Computed values

[PBE] TiRuGe₂O₈ (space group Imm2): atomic volume = 10 A^3/atom
[PBEsol] TaWN₂ (space group P6̄): atomic volume = 11 A^3/atom
[LDA] Ba₂ZrSnO₆ (space group P4/mmm): atomic volume = 14 A^3/atom
[r2SCAN] Hf₂AlRu₃ (space group P3̄m1): atomic volume = 16 A^3/atom
[PBE] Cu₃Sn (space group P6₃/mmc): atomic volume = 15 A^3/atom [experiment: Cu3Sn (Cmcm): volume 14.29 Å³/atom (293 K, diffraction)]
[PBEsol] Sn₂PbGeSi₄O₁₆ (space group Cm): atomic volume = 10 A^3/atom
[PBEsol] Al₅GaP₂As₄ (space group Cm): atomic volume = 22 A^3/atom
[EAM (force field)] TiMoAl₆ (space group C2/m) (remark: doubtful: it relaxed to a cell whose proportions differ from the given one's by over 8%): atomic volume = 17 A^3/atom
[PET-MAD-S 1.6 (machine-learned potential)] Mg₆S₄TeSe (space group P3): atomic volume = 25 A^3/atom
[PBE] NiAl₄ (space group I4/m): atomic volume = 15 A^3/atom
[r2SCAN] ordered Cs₀.₂₅Rb₀.₇₅AsO₂ (space group Pm): atomic volume = 21 A^3/atom
[PBE] LiGeSiN₃ (space group Cm): atomic volume = 11 A^3/atom
[PBE] NiAuSn2 (space group P-3m1): atomic volume = 20 A^3/atom
[LDA] N-phase sodium niobate: atomic volume = 12 A^3/atom [experiment: volume 11.93 Å³/atom (84 K, diffraction)]
[PBE] Mg3La (space group Fm-3m): atomic volume = 26 A^3/atom [experiment: volume 26.29 Å³/atom (diffraction)]
[PBE] Hf₄CN (space group Cmmm): atomic volume = 16 A^3/atom
[PBE+D3(BJ)] γ-indium monoselenide: atomic volume = 29 A^3/atom
[PBE] ordered Sr₀.₅Ca₀.₅Fe₂As₂ (space group Cmmm): atomic volume = 18 A^3/atom
[PBEsol] Ga2NP (space group P3m1): atomic volume = 16 A^3/atom
[MACE-MPA-0 (machine-learned potential)] CsCl-type RhIn (space group Pm-3m): atomic volume = 17 A^3/atom [experiment: volume 16.32 Å³/atom (diffraction)]
[PBEsol] OsO2 (space group P42/mnm): atomic volume = 11 A^3/atom [experiment: volume 10.75 Å³/atom (diffraction)]
[PBEsol] lacunar spinel Mo₄GaSe₈: atomic volume = 20 A^3/atom [experiment: volume 20.20 Å³/atom (100 K, diffraction)]
[PET-OMAD-S (machine-learned potential)] GeSi₂N₄ (space group R3m): atomic volume = 9 A^3/atom
[rev-vdW-DF2] CdCl2 (space group R-3m): atomic volume = 25 A^3/atom [experiment: volume 24.94 Å³/atom (diffraction)]